Compound; Symmetry; Case; Theory; Remark; Theoretical bandgap energy [eV]; expt.
Sr2SCl2; R-3m; on the lattice of Sr2SBr2; HSE06+D3; -; 5.0; -
alpha-AuF₆O₂; -; pressure: 4 GPa; rev-vdW-DF2; -; 0.4; -
LaO₆PRa₂; Fm3̄m; -; HSE06 hybrid DFT; -; 6.0; -
HfZr2TaN4; P3m1; -; r2SCAN+SOC; -; 0.0; -
AlAs₄GaInV; Pm; +2.4% uniaxial strain parallel to [100]; PBEsol+SOC; -; 0.0; -
spinel CdIn₂O₄; -; -; DSH; -; 3.5; -
In5Ga3N8; Cm; -; HSE06 hybrid DFT; -; 1.1; -
AlIn₄P₂Sb₃; Cm; -; HSE06 hybrid DFT; -; 0.7; -
LiO₆Pb₂Sc; R3; +1.6% uniaxial strain parallel to [112̄0]; HSE06 hybrid DFT; -; 2.2; -
Cr₂V₃W₇; Immm; +3.6% isotropic strain within the (100) plane; r2SCAN meta-GGA; -; 0.0; -
HfSSe; P3̄m1; -; rVV10; -; 0.7; -
CaV2O6; C2/m; -; HISS; -; 5.2; -
AgOSY; R3̄m; -; r2SCAN50; -; 4.7; -
K₂MgS₄Zr; P2/m; -; HSE06 hybrid DFT; -; 2.1; -
ordered CGe₃.₅Si₁.₅; P3m1; -; vdW-DF3-opt2; -; 0.0; -
Ca₂CuO₄; I4/mmm; -; r2SCAN meta-GGA; -; 0.0; -
CdSeTeZn; R3m; -; PBE0; -; 1.5; -
Mg5SSeTe3; R3m; -1.6% uniaxial strain along [0001]; GW (G0W0@PBEsol); -; 2.9; -
Hg₂MgS₆Zn₃; Cm; -; evGW@r2SCAN; -; 2.6; -
CNbSiZr; P6̄m2; -; HISS; -; 0.0; -
delta-Al₃Pd₂; -; -1% isotropic strain within the (112̄0) plane; HSE06 hybrid DFT; -; 0.0; -
AsCZr₂; P6₃/mmc; -; HSE06 hybrid DFT; -; 0.0; -
AgAlBr₆Rb₂; Fm3̄m; at the lattice parameters of Rb₂AgAlCl₆; DFT (PBEsol); -; 1.0; -
AgBaP₃Si₂; P2₁/m; at the lattice parameters of BaCuSi₂P₃; DFT-LDA; -; 0.8; -
BC₂GaK₂; C2/m; -; HSEsol; -; 0.0; -
Cl₂I₄K₂Sn; C2/m; -; evGW@r2SCAN; -; 3.1; -
Al₇Pt; P2/m; -; HSEsol+SOC; -; 0.0; -
LiO; P42/mnm; -3% biaxial strain in the (001) plane; DFT (PBEsol); -; 3.1; unstrained LiO (P63/mmc): optical gap = 3.0 eV (powder, 295 K, UV/Vis diffuse reflectance)
In₂O₃; R3m; -; HSE06 hybrid DFT; -; 2.0; In2O3 (cubic bixbyite, Ia-3): optical gap = 3.75 eV
Rb₂S₄ScY; P2/m; -; HSE06 hybrid DFT; -; 3.0; -
Cl₄RbSTa; C2; +2% isotropic strain within the (010) plane; TASK; -; 3.3; -
AgF; P6₃/mmc; -; HSE06 hybrid DFT; doubtful: it relaxed to a cell whose proportions differ from the given one's by over 8%; 1.6; AgF (phase not stated): band gap = 2.8 eV (single crystal, indirect)